Calculated properties

ordered AlAs0.625Sb0.375 [R3m] was studied in DFT (PBEsol), where its lowest optical phonon frequency at Γ (imaginary shown as negative) equals 30.11 1/cm, its κl,avg (300 K) equals 24.58 W/m·K, its lattice thermal conductivity perpendicular to the c axis at 300 K equals 29.37 W/m·K, its c-axis lattice thermal conductivity at 300 K equals 15.00 W/m·K and its directionally averaged lattice thermal conductivity at 300 K without isotope scattering equals 24.78 W/m·K.
Within HSE06+D3(BJ), AsS5F [P1] is found to have a theoretical bandgap of 1.78 eV.
Within DFT (PBEsol), Zn2OS [I-42d] is found to have a harmonic average of the effective mass of holes over crystal directions of 0.423 m₀, a polycrystalline shear modulus in the Voigt-Reuss-Hill approximation of 36.78 GPa, a Hill-averaged Young's modulus of 98.96 GPa, a second-order elastic constant C11 of 131.7 GPa, a second-order elastic constant C12 of 91.66 GPa and a second-order elastic constant C13 of 93.80 GPa.
ordered GaSe0.5S0.5 [R3m] was studied in DD-RSH-CAM+SOC, where its theoretical bandgap equals 2.27 eV.
Within DFT-LDA, SrAg5 [F-43m] (at 0.5 GPa) is found to have a lowest optical phonon frequency at Γ (imaginary shown as negative) of 62.02 1/cm.
Within PET-OMAD-S+D3(BJ) (machine-learned potential), ordered CdSe0.6Te0.4 [Imm2] (+0.8% biaxial strain in the (010) plane) is found to have an energy difference ΔE with respect to the unstrained lattice of 0.795 meV per atom and a half-trace of the in-plane stress tensor (compression negative) of 0.549 GPa.
Within HSE06 hybrid DFT, Cs3Au2Cl2Br3 [I4/mmm] is found to have a formation energy of -1.19 eV per atom.
GaNbO4 [C2/m] was studied in DFT (PBEsol), where its cell volume per atom equals 12.4 Å³/atom. Measurements on GaNbO4 (C2) find a volume of 12.59 Å³/atom (diffraction).